How well do first-principles methods describe K2Cd(SeO4)2·2H2O (P-1)?

Volume
- calculated, r²SCAN+rVV10: 12.72 Å³/atom
- calculated, r²SCAN: 13.12 Å³/atom
- measured: 13.14 Å³/atom (diffraction)